DFT results

Crystal  Space group  System  Method  Remark  Result  experiment
zincblende Si₀.₅Ge₀.₅  -  +2% uniaxial strain along [111]  DFT (LDA)  without LO-TO splitting  highest-frequency Γ mode without LO–TO splitting 414 1/cm  Si0.5Ge0.5 (diamond-type random alloy, Fd-3m): highest zone-centre phonon 490 cm⁻¹ (film, 300 K, Raman scattering)
C  Ia-3  +1.2% biaxial strain in the (110) plane  PBE0@PBE  -  computed bandgap energy 4.33 eV  unstrained C (diamond, Fd-3m): band gap 5.33 eV (indirect)